{"formula": "V5Mo2", "case": "(100) slab, about 9 Å thick ({332} on the underlying cubic axes), with Nb for the outermost V", "xc": "HISS", "calculated band gap E_g [eV]": 0.00}
{"formula": "Sc5InAl2", "sg": "I4/mcm", "xc": "r2SCAN+SOC", "density of electronic states g(E) within roughly 0.4 eV on either side of the Fermi level [states/eV per atom]": 0.921}
{"formula": "Zn4P6N12S", "sg": "I-43m", "case": "As_P, 1 in 12", "xc": "r²SCAN", "unit-cell edge length a [Å]": 8.209, "mean dopant-site bond length (CN = 4) [Å]": 1.759, "relative change in mean atomic volume [%]": 1.208}
{"formula": "C54 TiSi2", "experiment": "volume = 14.14 Å³/atom (diffraction)", "xc": "r²SCAN", "mean atomic volume [Å³ per atom]": 14.0}
{"formula": "TiTa2Nb2", "sg": "C2/m", "xc": "PET-OMAD-S (machine-learned potential)", "mean atomic volume [Å³ per atom]": 17.3}
{"formula": "Hf2TiTe6", "sg": "P-31m", "xc": "r2SCAN+rVV10", "density of electronic states g(E) within roughly 0.4 eV on either side of the Fermi level [states/eV per atom]": 0.378}
{"formula": "Ti3Nb2Al2", "sg": "R-3m", "case": "(0001) facet, 13.3 Å film", "xc": "GGA-PBEsol", "E_vac − E_F [eV]": 3.24}
{"formula": "LaPtSb", "sg": "P63/mmc", "xc": "HSE", "calculated highest occupied to lowest unoccupied eigenvalue gap [eV]": 0.049}
{"formula": "Hf6ZnSn2", "case": "(10-10) film, about 13 Å thick (on the ordered crystal's own axes), with In for the outermost Sn", "xc": "HSEsol", "remark": "doubtful: the average over energy may be far from the value at the Fermi level itself, and can even change the other way", "density of electronic states g(E) within roughly 0.2 eV on either side of the Fermi level [states/eV per atom]": 0.864}
{"formula": "Zr2SeTe3", "sg": "Pm", "case": "sheet, 2 layers", "xc": "HSE06+D3(BJ)", "remark": "doubtful", "E_vac − E_F [eV]": 4.99}
{"formula": "Hg2ZnSTe2", "sg": "Cm", "case": "Vac_Hg (q = 0) (site 1 of 4), 36-atom cell, from the pure elements", "xc": "GGA-PBEsol", "formation enthalpy [eV]": 0.83}
{"formula": "VFe2Pt9", "sg": "P4/mmm", "case": "neutral V-on-Pt antisite (site 1 of 4), 48-atom cell, from the pure elements", "xc": "r2SCAN+rVV10", "remark": "doubtful: it includes the strain energy of another functional's geometry", "formation enthalpy [eV]": -0.45}
{"formula": "TaW", "sg": "R3", "xc": "HSE", "remark": "doubtful: it includes the strain energy of another functional's geometry", "enthalpy of formation [eV atom⁻¹]": 0.06}
{"formula": "MgZnSiO4", "sg": "C2/m", "case": "B_Si, 1 in 4", "xc": "r²SCAN", "total spin magnetic moment of the cell [μ_B]": 1, "maximum local spin moment [μ_B]": 0.274}
{"formula": "CoSe2", "case": "(001) slab, about 10 Å thick", "xc": "PBEsol+DMFT", "maximum long-time d-shell magnetic moment in the paramagnetic phase [μ_B]": 0.288, "largest instantaneous d-shell moment m_inst [μ_B]": 1.474, "effective mass enhancement": 1.308}
{"formula": "Ba3Ge2Si2", "sg": "Immm", "xc": "r²SCAN", "density of electronic states g(E) within roughly 0.4 eV on either side of the Fermi level [states/eV per atom]": 0.519}
{"formula": "RuRh3", "sg": "P63/mmc", "case": "(10-10) facet, 9.3 Å film", "xc": "HSE", "calculated band gap E_g [eV]": 0.00}
{"formula": "LaFe2Si", "sg": "R3m", "xc": "GGA-PBEsol", "density of electronic states g(E) within roughly 0.4 eV on either side of the Fermi level [states/eV per atom]": 0.906, "spin polarization ratio near the Fermi energy [%]": 6.79, "maximum local spin moment [μ_B]": 1.081}
{"formula": "Sn2Si9C", "sg": "P3m1", "case": "Si_Sn (q = 0) (next to 3 C and 1 Si), 36-atom cell", "xc": "HSE", "density of electronic states g(E) within roughly 0.4 eV on either side of the Fermi level [states/eV per atom]": 0.111}
{"formula": "α-Zn2SiO4", "case": "Mg_Zn (site 2 of 2), 1 in 12", "experiment": "undoped Zn2SiO4 (willemite, R-3): band gap = 5.4 eV", "xc": "GGA-PBEsol", "calculated maximum gap around the Fermi energy [eV]": 2.942, "calculated highest occupied to lowest unoccupied eigenvalue gap [eV]": 2.942}
{"formula": "TaIrCuNi3", "sg": "R3m", "xc": "LAK", "remark": "doubtful: it includes the strain energy of another functional's geometry", "enthalpy of formation [eV atom⁻¹]": -0.18}
{"formula": "CsTlTe", "sg": "P3m1", "xc": "LDA", "minimum optical phonon frequency ω_min at the Γ point (imaginary modes negative) [1/cm]": 65.20}
{"formula": "Zn2SiF8", "sg": "C2/m", "case": "(100) surface, 8.7 Å film", "xc": "HSE", "calculated E_g^dir [eV]": 6.401}
{"formula": "Ti4AlGeN2", "sg": "P-6m2", "case": "(11-20) facet, 7.4 Å film", "xc": "r²SCAN", "density of electronic states g(E) within roughly 0.2 eV on either side of the Fermi level [states/eV per atom]": 0.562}